DFT results

## (110) Y<sub>4</sub>Au<sub>3</sub>Zn surface (space group #123), 7.5 Å thick film
HSE06 results
calculated energy gap: 0.00 eV

## zircon-type neodymium chromate(V)
PBEsol results
density of states N(E) averaged over approximately E<sub>F</sub> ± 0.4 eV: 1.259 states/eV per atom
spin polarization near E<sub>F</sub>: 98.02 %
maximum local spin moment: 2.927 μ_B
experiment: ordered moment 0.66 μB (for Cr, 2 K, powder neutron diffraction)

## Nb2WS6 (space group C2/m), sheet, 1 layer
LDA results
remark: doubtful: it includes the strain energy of another functional's geometry
formation energy per atom: -1.05 eV/atom

## BaSrFe2O6 (space group P4/mmm), neutral Sr vacancy, 40-atom cell, from the pure elements
PBEsol results
formation enthalpy: 8.54 eV